{"compound": "Mn2NCl", "space_group": "P3m1", "system": "spins alternating (11-20) planes", "method": "HSE03", "largest spin moment on one atom [μB]": 4.016}
{"compound": "cuprous chromite", "space_group": "#12", "system": "uniaxially strained by +0.8% along [001]", "method": "PBEsol", "largest spin moment on one atom [μB]": 2.655, "energy relative to the unstrained cell [meV/atom]": 0.346, "uniaxial stress, positive in tension [GPa]": 1.733, "expt.": "CuCrO2 (R-3m): ordered moment = 2.8 μB (for Cr, give or take 0.2, the largest moment of an elliptical helix, at 5 K, by neutron diffraction, on a single crystal)"}
{"compound": "NbV2MoO6", "space_group": "R3", "method": "RPBE", "remark": "doubtful", "largest spin moment on one atom [μB]": 1.361}
{"compound": "LaFe₃B₄O₁₂", "space_group": "#155", "method": "r2SCAN", "remark": "not the ground state", "largest spin moment on one atom [μB]": 4.191}